When SrMoO4 (I41/a) is measured, the volume is 14.64 Å³/atom (298 K, diffraction).
Q: What does PBEsol give for scheelite-type SrMoO4 (I41/a, #88)?
A: The volume per atom is 14.4 Å3/atom.

Q: What does r2SCAN give for C15 CaPt2?
A: The volume per atom is 18.7 Å3/atom.